Simulation summary

## trigonal Ge$_2$O (space group P$\bar{3}$m1)
DFT-r2SCAN results
remark: doubtful: it relaxed to a cell whose proportions differ from the given one's by over 8%
volume: 15 Å^3/atom

## orthorhombic NbWMo$_2$ (space group Cmmm)
DFT-r2SCAN results
volume: 16 Å^3/atom

## C15 ZrMo$_2$ (space group Fd$\bar{3}$m)
PET-OMat-S (machine-learned potential) results
volume: 18 Å^3/atom
experimental value: volume = 17.92 Å³/atom (diffraction)

## rhombohedral ordered In$_{0.5}$Ga$_{0.5}$N (space group R$\bar{3}$m), +1% uniaxial strain along [0001]
DFT-PBEsol results
volume: 11 Å^3/atom

## wurtzite BP (space group P63mc), at 6 GPa
GFN1-xTB (tight binding) results
volume: 12 Å^3/atom
experimental value: BP (F-43m) at ambient pressure: volume = 11.77 Å³/atom (diffraction)

## B2 YZn, -2% biaxial strain in the (001) plane
AM05 results
volume: 21 Å^3/atom
experimental value: unstrained YZn (Pm-3m): volume = 22.90 Å³/atom (diffraction)

## Ge5Si (space group P3m1), +1.5% biaxial strain in the (11-20) plane
GFN1-xTB (tight binding) results
volume: 24 Å^3/atom

## trigonal NbTiCN (space group P3m1)
revPBE results
volume: 11 Å^3/atom

## B2 ruthenium aluminide (space group Pm$\bar{3}$m)
DFT-r2SCAN results
volume: 13 Å^3/atom
experimental value: volume = 13.39 Å³/atom (diffraction)

## antifluorite sodium telluride
DFT-r2SCAN results
volume: 32 Å^3/atom
experimental value: volume = 32.42 Å³/atom (diffraction)

## rock-salt ZrC (space group Fm-3m), +0.75% biaxial strain in the (001) plane
BLYP results
volume: 14 Å^3/atom
experimental value: unstrained ZrC (Fm-3m): volume = 12.98 Å³/atom (298 K, diffraction)

## tetragonal Zr$_2$Si (dizirconium silicide) (space group I4/mcm)
DFT-PBE results
volume: 19 Å^3/atom
experimental value: volume = 19.29 Å³/atom (diffraction)

## alpha-cristobalite silica
DFT-PBEsol results
remark: doubtful
volume: 15 Å^3/atom
experimental value: volume = 14.27 Å³/atom (diffraction)

## C54-titanium disilicide, +0.75% uniaxial strain along [010]
DFT-PBE results
volume: 14 Å^3/atom
experimental value: unstrained TiSi2 (Fddd): volume = 14.14 Å³/atom (diffraction)

## HfNb3B8 (space group P6/mmm)
DFT-PBE results
volume: 9 Å^3/atom

## trigonal BaAlGeH (space group P3m1)
revPBE results
volume: 22 Å^3/atom
experimental value: volume = 21.32 Å³/atom (300 K, diffraction)